Simulation summary

KCaClBr2 (#63) by r2SCAN+D3(BJ) -> m_e* 0.75 m0
SrMg2BiSb (#63) by HSE06 -> mean Sb–neighbor distance (4 nearest neighbors) 2.872 Å
TiCoPtGa (#119), at 4 GPa by LDA -> V/N 13 A^3/atom
Ta2Nb2AsSb3 (#25) by PET-OMat-S (machine-learned potential) -> E_f -0.1 eV/atom
LaMo2Si2C (P4/mmm) by r2SCAN -> E_f -0.5 eV/atom
PtPdAgGa (#99) by MS-PBEl -> density of states within about 0.2 eV of the Fermi energy 0.258 states/eV per atom, average Fermi velocity 9.424 10⁵ m/s
TiNi2Ga (#123) by PET-OMat-S (machine-learned potential) -> bulk elastic modulus 150 GPa
BaPdPbSi2 (#107) by OFR2 -> V/N 23 A^3/atom
Sc2In2YN5 (#160) by r2SCAN+D3(BJ)-ATM -> V/N 12 A^3/atom
CuF3 (R-3c), +2.4% biaxial strain in the (10-10) plane by PBEsol -> lowest optical phonon frequency at Γ (imaginary shown as negative) 72.53 cm-1
HfCo2Cu (P4/mmm) by MACE-MPA-0 (machine-learned potential) -> G_H 83.97 GPa, aggregate Young's modulus Y (VRH) 218.1 GPa, elastic stiffness c11 253.2 GPa, elastic stiffness c12 113.9 GPa, elastic stiffness c13 156.7 GPa, elastic stiffness c33 282.4 GPa
CrAu3 (#221) by LDA -> density of states within about 0.2 eV of the Fermi energy 0.464 states/eV per atom, average Fermi velocity 4.896 10⁵ m/s, near-E_F spin polarization -0.67 %, max. atomic spin moment m_s 3.731 μB
In2Ga5AlP8 (#156) by PBEsol -> m_e* 0.17 m0
Sc2CS (#160), +2% (0001) biaxial strain by r2SCANh -> calculated minimum direct band gap 1.542 eV
SrPt3Al2 (#191) by HISS -> calculated electronic band gap 0.0 eV
Zr2Rh3Si (#166) by LDA -> density of states within about 0.2 eV of the Fermi energy 0.687 states/eV per atom
CsRbHOBr (Cm) by HSE06+BSE -> E_B of the lowest-lying direct exciton 0.841 eV, energy of the first bright exciton 3.883 eV, refractive index n at 589 nm with electron-hole interaction 1.753
MgLaGe2 (P4/mmm), on the lattice of MgLaSn2 by HSE06 -> density of states within about 0.2 eV of the Fermi energy 0.556 states/eV per atom, average Fermi velocity 6.367 10⁵ m/s
ceria (CeO2), -2.4% (001) biaxial strain by optB86b-vdW+U -> calculated minimum direct band gap 2.534 eV; vs experiment: unstrained CeO2 (fluorite, Fm-3m): smallest direct gap = 3.37 eV (powder, diffuse reflectance)
LiLuNiSn (#216) by PBEsol (remark: without LO-TO splitting) -> ω_max(Γ) 386 cm-1
TeO2 (#135) by CHGNet 0.3.0+D3(BJ) (machine-learned potential) (remark: doubtful: it relaxed to a cell whose proportions differ from the given one's by over 8%; without LO-TO splitting) -> ω_max(Γ) 638 cm-1; vs experiment: TeO2 (P43212): highest zone-centre phonon = 786 cm⁻¹ (single crystal, 85 K, Raman scattering)
MgLaY (#63) by HSE03+SOC -> calculated electronic band gap 0.0 eV
CdHgZn5S7 (#160) by HSEsol -> calculated electronic band gap 1.8 eV
CuPS (#62) by LDA -> V/N 17 A^3/atom
C49 HfGe2, -0.75% (001) biaxial strain by r2SCAN (remark: without LO-TO splitting) -> ω_max(Γ) 240 cm-1
ordered Ga0.625In0.375N (#156) by GW (G0W0@r2SCAN) -> calculated minimum direct band gap 1.292 eV
HfPdNi (I4mm) by r2SCAN -> basal-plane resistivity scaling figure of merit (ρ_0λ) 8.625 10⁻¹⁶ Ω m², ρλ along the c-axis 18.52 10⁻¹⁶ Ω m²
NiGaF6 (R-3) by PBEsol -> density of states within about 0.2 eV of the Fermi energy 0.484 states/eV per atom, near-E_F spin polarization 99.82 %, max. atomic spin moment m_s 0.803 μB
Ag2PbGeS2Se2 (C2) by PBEsol -> calculated electronic band gap 0.6 eV
Mo3S2SeTe3 (#8), at 6 GPa by rVV10 -> lowest optical phonon frequency at Γ (imaginary shown as negative) 79.49 cm-1
wurtzite ZnO (P63mc), +1.8% shear strain between [1-100] and [11-20] by PBEsol -> E(ε) − E(0) 0.469 meV per atom, shear stress component 0.688 GPa
BaAuSi3 (#107) by PBEsol (remark: without LO-TO splitting) -> ω_max(Γ) 348 cm-1